Calculated properties

We ran r²SCAN+rVV10 on CaTiO3 in R3m and found that its mean atomic volume is 11.5 Å^3/atom. In the lab, CaTiO3 (Pnma) shows a volume of 11.17 Å³/atom (diffraction). When tetragonal PbZrBa2O6 in P4/mmm (lattice parameters set to Ba2ZrTiO6 values) is calculated with DFT-PBEsol, the mean nearest-neighbor separation is 2.198 Å and the mean distance between the lead site and the 6 closest atoms is 2.054 Å. We ran DFT-PBEsol on tetragonal AlInP2 in P-4m2 (uniaxial strain ε = +1% along [001]) and found that its lowest zone-centre optic mode frequency (negative when imaginary) is 97.00 cm^-1 and its average high-frequency dielectric constant is 9.561. We ran DFT-r2SCAN on monoclinic GeSiO4 in C2 and found that its calculated lowest direct bandgap is 5.048 eV. We ran DFT-PBEsol on rhombohedral ScFeO3 in R32 and found that its net magnetization is 0.00 Bohr magnetons per atom. We ran DFT-PBE on tetragonal FeNi in P4/nmm (+1% (110) biaxial strain) and found that its mean atomic volume is 11.4 Å^3/atom. In the lab, unstrained FeNi (P4/mmm) shows a volume of 11.49 Å³/atom (diffraction). We ran DFT-PBEsol on cubic Pb3CdCs4Br12 in Im-3m (remark: doubtful) and found that its directional harmonic mean hole mass ⟨1/mh*⟩⁻¹ is 0.294 m_e. When hexagonal InGaO3 in P63/mmc (+1% uniaxial strain along [0001]) is calculated with DFT-PBEsol, the calculated band gap Eg is 1.47 eV. When unstrained InGaO3 (β-Ga2O3 type, C2/m) is measured, the band gap is 3.3 eV (approximate). When cubic GeSi7 in P-43m (-2.4% (001) biaxial strain) is calculated with DFT-PBE, the strain energy per atom is 12.72 meV/atom and the average in-plane normal stress (+ tensile, − compressive) is -4.174 GPa. When trigonal Zn4S3Te in P3m1 is calculated with PBEsol+D3, the lowest zone-centre optic mode frequency (negative when imaginary) is 32.08 cm^-1. We ran PBE+U on tetragonal ZnNiCoF6 in P42nm and found that its mean atomic volume is 11.9 Å^3/atom. When InGa3O6 in Cm is calculated with DFT-PBEsol, the lattice parameter b is 3.175 Å, the density is 5.986 g/cc, the mean nearest-neighbor separation is 1.881 Å, the lattice parameter β (conventional cell) is 108.5 degrees and the smallest first-neighbour distance of gallium is 1.786 Å.